DFT results

Ir14PtAl3 (Pm), closely spaced impurity pair
functional: r2SCAN+SOC
density of states within about 0.4 eV of the Fermi energy: 0.805 states/eV per atom

ordered Cd0.375Hg0.125Zn0.5Te (R3m), vanadium incorporated on the zinc sublattice (site 2 of 4), sublattice concentration 1/12
functional: r2SCAN+D3(BJ)-ATM
remark: doubtful: it includes the strain energy of another functional's geometry
substitution energy: 0.8 eV

V3Ir(110) surface (Fm-3m), film thickness 6.3 Å
functional: HISS+SOC
work function Φ: 4.9 eV

W2TlInO2Br8 (P-1)
functional: BEEF-vdW
density of states within about 0.4 eV of the Fermi energy: 0.562 states/eV per atom

Sn5Ge2Si5 (P3m1), neutral point defect Va_{Si} (site 3 of 5), 36-atom cell, μi = μi(pure element)
functional: HSE06
remark: doubtful: it includes the strain energy of another functional's geometry
defect formation enthalpy ΔHf: 2.3 eV

Ta2W6NbMo (Amm2)
functional: r²SCAN
ΔHf: -0.1 eV atom⁻¹

NpAs (Fm-3m)
functional: PBEsol
a: 5.721 Å
observed: a = 5.838 Å (300 K)

CrRh8, (100) surface slab, around 8 Å thick, {110} surface in the parent cubic setting, substitutional Ir on the outermost Rh sites
functional: PBEsol
density of states within about 0.2 eV of the Fermi energy: 1.266 states/eV per atom

Mo4Cr (I4/m)
functional: r2SCAN+rVV10
density of states within about 0.2 eV of the Fermi energy: 0.615 states/eV per atom

Pt5PdNi6 (Immm)
functional: r2SCAN+rVV10
calculated E_gap: 0.0 eV

Sr2CoAuN (P4/mmm), neutral point defect Va_{Co}, calculated in a cell of 30 atoms
functional: r2SCAN+rVV10
remark: doubtful
electron spin polarization in an energy window around EF: -4.66 %
total spin moment per cell: 1.526 Bohr magnetons
largest single-site spin moment (m_max): 1.353 Bohr magnetons

In5Sb3S3 (Pmm2)
functional: sX-LDA
photon energy at which the absorption coefficient reaches 10 μm⁻¹: 1.848 eV
589 nm reflectivity: 32.23 %
real part of the complex refractive index at 589 nm: 3.459
optical extinction coefficient at a wavelength of 589 nm: 0.729
real part of the complex refractive index at 193 nm: 1.064
optical extinction coefficient at a wavelength of 193 nm: 1.910

Cd4ZnSeTe4 (R3m), (11-20) surface, 4.5 Å film
functional: LDA
remark: doubtful: it includes the strain energy of another functional's geometry
surface formation energy: 0.3 J/m²

ordered Zr0.5Ti0.5SiO4 (Cm), point defect Nb_{Ti}, sublattice concentration 1/4
functional: optB88-vdW
remark: doubtful: the moment doesn't fit the electron count, so bands are partly filled on this k-mesh
calculated widest gap in the density of states around EF: 3.130 eV
calculated ε(lowest unoccupied) − ε(highest occupied): 0.000 eV

ordered Hf0.25Zr0.75PdGe (Pm)
functional: PBEsol
calculated E_gap: 0.0 eV

Y2MnZrS6 (R3)
functional: PBEsol
largest single-site spin moment (m_max): 4.052 Bohr magnetons

Mg2InCr3S8 (R-3m), point defect P_{S} (next to 3 Cr and 1 Mg), sublattice concentration 1/16
functional: r²SCAN
remark: not the ground state
a: 7.240 Å
c: 18.28 Å
avg. dopant–NN distance (4 neighbors): 2.479 Å
relative variation of the volume per atom: 0.100 %

Sb6Se4S2Te3 (P-1)
functional: HSE06+D3
average electron effective mass: 0.16 m_0

Rb2NaRhCl6 (P-3m1), (11-20) surface, 10.4 Å film
functional: LDA
IP: 5.8 eV

Cu5Zn4In (P4/mmm)
functional: LDA
density of states within about 0.4 eV of the Fermi energy: 0.221 states/eV per atom

Zr3IrRhAuZn3 (P3), neutral point defect Rh_{Zr}, 27-atom cell, μi = μi(pure element)
functional: PBEsol
defect formation enthalpy ΔHf: 1.6 eV

Cr23C6 (Fm-3m), point defect Ca_{Cr} (12-fold site), sublattice concentration 1/23
functional: revTPSS
density of states within about 0.4 eV of the Fermi energy: 0.823 states/eV per atom

InSnBr3 (R-3)
functional: MACE-MPA-0 (machine-learned potential)
remark: without LO-TO splitting
maximum zone-center phonon frequency (no LO-TO splitting): 152 1/cm

BaSrMgGa2As4 (Cm)
functional: AM05
density of states within about 0.4 eV of the Fermi energy: 0.159 states/eV per atom